Simulation summary

Task: estimate the MACE-MPA-0 (machine-learned potential) result for CdIn2Se4 (P-42m) (-0.5% biaxial strain in the (001) plane).
Answer: energy relative to the unstrained cell 0.191 meV/atom and mean in-plane stress, positive in tension -0.200 GPa

Q: What does DFT (PBEsol) give for HfZrGe4Si2O16 (C2/m) (-0.75% biaxial strain in the (001) plane)?
A: The volume is 9.7 Å³ per atom.

Task: estimate the r2SCAN meta-GGA result for a two-dimensional structure of Ge2MoCrTe6.
Answer: largest spin moment on one atom 3.091 μB

Task: estimate the revPBE result for CoRh (P21/m) (on the lattice of CoFe).
Answer: net moment 0.89 μB per atom

Q: What does PBE0@PBE give for SnWO5 (Pmn21) (-3.6% uniaxial strain along [001])?
A: The calculated band gap is 3.13 eV.

Q: What does DFT-LDA give for Ga2AlAs2Sb (Cm) (+1.5% shear strain between [001] and [010])?
A: The energy relative to the unstrained cell is 0.625 meV/atom and the shear stress is 0.552 GPa.

Task: estimate the r2SCAN meta-GGA result for ordered Ge0.5Sn0.5 (Fm-3m).
Answer: bulk modulus 65 GPa

Task: estimate the r2SCAN+D4 result for Al3As2Sb (Cm).
Answer: hole mass (harmonic mean over directions) 0.253 m_e

Q: What does DFT (PBE) give for ordered W0.25Mo0.75 (Cmmm) (-1.5% uniaxial strain along [010])?
A: The density of states within about 0.2 eV of the Fermi level is 0.604 states/eV per atom and the mean Fermi velocity is 7.220 10⁵ m/s.

Q: What does r2SCANh give for VNbO5 (Pm) (+1.6% biaxial strain in the (001) plane)?
A: The calculated band gap is 1.78 eV.

Measurements on InP (F-43m) find a volume of 25.27 Å³/atom (diffraction).
Task: estimate the PBE+D3(BJ) result for InP (P4/nmm).
Answer: volume 21.3 Å³ per atom

Task: estimate the DFT (PBEsol) result for CrMnB8 (C2/m) (+1% biaxial strain in the (001) plane).
Answer: volume 7.4 Å³ per atom

Task: estimate the PBE+D3(BJ) result for SiO2 (P6222) (-2% biaxial strain in the (0001) plane) (remark: doubtful).
Answer: hole mass (harmonic mean over directions) 2.250 m_e

Task: estimate the MACE-MPA-0+D3(BJ) (machine-learned potential) result for InNa2AgO2 (I4mm).
Answer: bulk modulus 41 GPa

Task: estimate the RPBE result for Ga3AlN4 (P-43m) (+1.6% biaxial strain in the (001) plane) (remark: without LO-TO splitting).
Answer: top optical phonon 660 cm⁻¹

Q: What does DFT (PBE) give for Li4Sr (P63/mmc) (+2.4% uniaxial strain along [0001], other dimensions held)?
A: The mean distance to the nearest neighbour is 3.092 Å, the shortest distance from Sr to its first shell of neighbours is 3.685 Å and the longest distance from Sr to its first shell of neighbours is 4.485 Å.

Task: estimate the DFT (PBEsol) result for Fe2IrPtNi4 (Pmm2).
Answer: density 12.89 g/cm³, mean distance to the nearest neighbour 2.492 Å, lattice constant a 3.590 Å, lattice constant b 3.672 Å, lattice constant c 7.172 Å and mean distance from the Ir site to its 12 nearest neighbours 2.583 Å

Q: What does DFT (PBE) give for ordered Hf0.4Zr0.6O2 (R-3m)?
A: The volume is 11.1 Å³ per atom.

As measured, Li (Im-3m) has a volume of 21.63 Å³/atom (293 K, diffraction).
Q: What does PET-MAD-S 1.6 (machine-learned potential) give for lithium metal (Im-3m)?
A: The volume is 21.4 Å³ per atom.

In the lab, ZrGeO4 (I41/a) shows a volume of 10.41 Å³/atom (diffraction).
Q: What does DFT (PBEsol) give for zirconium germanate (P21/c)?
A: The volume is 11.2 Å³ per atom.

Q: What does rev-vdW-DF2 give for WPF (P-6m2) (at 1 GPa)?
A: The lattice constant a is 2.823 Å, the lattice constant c is 12.78 Å, the density is 8.804 g/cm³ and the mean distance to the nearest neighbour is 2.412 Å.

Q: What does MACE-MPA-0 (machine-learned potential) give for Li2TaAsO6 (R3)?
A: The lowest optical phonon at the zone centre (negative if imaginary) is 173.0 cm⁻¹.

Q: What does DFT (PBEsol) give for a two-dimensional structure of ZrVS2Se2?
A: The mean distance to the nearest neighbour is 2.448 Å, the height between the outermost atoms is 3.173 Å, the lattice constant a is 3.463 Å, the lattice constant b is 6.011 Å and the mean distance from the Zr site to its 6 nearest neighbours is 2.562 Å.

Q: What does DFT (PBEsol) give for Pt2Pd3RuSi3 (Pm) (-1.5% uniaxial strain along [100])?
A: The density of states within about 0.2 eV of the Fermi level is 0.405 states/eV per atom, the energy relative to the unstrained cell is 1.259 meV/atom and the uniaxial stress, positive in tension is -1.903 GPa.

Q: What does HSE03 give for a sheet of SnBiScSe4?
A: The calculated band gap is 1.16 eV.

Task: estimate the DFT (PBE) result for GeSi5C6 (P3m1).
Answer: lattice constant a 3.122 Å, lattice constant c 15.32 Å, density 3.661 g/cm³ and mean distance to the nearest neighbour 1.903 Å

Q: What does r2SCAN meta-GGA give for a two-dimensional structure of Cr3CoS4Br4?
A: The net moment is 0.75 μB per atom.

Task: estimate the HSEsol result for CsCrP2Se7 (C2) (at 1 GPa).
Answer: largest spin moment on one atom 3.083 μB

Task: estimate the vdW-DF2 result for Mn2Rh2SbAs3 (Pm).
Answer: net moment 0.00 μB per atom

Q: What does DFT (PBE) give for MnAl2Te4 (I-42m)?
A: The lattice constant a is 5.974 Å, the lattice constant c is 12.54 Å, the density is 4.598 g/cm³, the mean distance to the nearest neighbour is 2.672 Å, the shortest distance from Mn to its first shell of neighbours is 2.714 Å and the longest distance from Mn to its first shell of neighbours is 2.714 Å.

Task: estimate the WC result for ZrSF2 (P4/mmm).
Answer: volume 20.9 Å³ per atom

Task: estimate the rev-vdW-DF2 result for TiMoS4 (P-6m2).
Answer: lattice constant a 3.239 Å, lattice constant c 12.12 Å, density 4.105 g/cm³, mean distance to the nearest neighbour 2.420 Å, shortest distance from S to its first shell of neighbours 2.415 Å and longest distance from S to its first shell of neighbours 2.424 Å